Simulation summary

## GaIn4Sb5 [R-3m, No. 166]
EV93 results
mean density of states in a window of roughly ±0.2 eV centred on EF: 0.599 states/eV per atom

## α-nitrogen [Pa-3, No. 205], at 1.5 GPa
LDA results
remark: doubtful
hole effective mass mh* harmonically averaged over directions: 5.865 m₀

## strontium trisulfide (SrS3) [Aea2, No. 41], -2.4% biaxial strain in the (001) plane
r²SCAN results
remark: doubtful: two programs disagree under PBEsol
electron effective mass: 0.79 m₀

## AgAs2Na5S8 [Pm, No. 6], +1.5% uniaxial strain along [010], other dimensions held
mBEEF results
theoretical band gap Eg: 2.11 eV

## LiH3O2 [C2/m], +1.5% biaxial strain in the (001) plane, other dimensions held
r2SCAN+D3(BJ) results
E_strain: 0.113 meV per atom
mean in-plane stress σ∥ (positive = tensile): 1.349 GPa

## KSe2Ta [P63/mmc, No. 194]
optB88-vdW results
electron effective mass: 0.66 m₀

## Au4PdY [F-43m, No. 216]
rSCAN results
theoretical band gap Eg: 0.00 eV

## Ca3O9Sc2Zr [P-3m1, No. 164]
r²SCAN results
mean density of states in a window of roughly ±0.4 eV centred on EF: 0.720 states/eV per atom

## Cs4RuO4 [C2/m]
PBEsol results
maximum site-projected spin moment: 1.243 μ_B

## silver gallium oxide (AgGaO2) [Pna21, No. 33]
PBEsol results
atomic volume: 13.4 Å^3/atom
expt.: volume 13.59 Å³/atom (293 K, diffraction)

## B2 NiZn
PBEsol results
mean density of states in a window of roughly ±0.2 eV centred on EF: 0.583 states/eV per atom
mean Fermi velocity ⟨vF⟩: 4.746 10⁵ m/s

## GeMnZr [P-62m, No. 189], on the lattice of TaMnGe
r²SCAN results
net spin moment: 0.81 μB/atom